[DFT (PBEsol)] CoNiAl2 (space group P4/mmm), -1.2% biaxial strain in the (110) plane: net magnetic moment μ = 0.06 μB/atom
[DFT (PBEsol)] wurtzite CdSe (space group P63mc), under uniaxial strain of -1% in the [0001] direction: volume = 27.9 Å3/atom [measured: unstrained CdSe (P63mc): volume = 28.05 Å³/atom (diffraction)]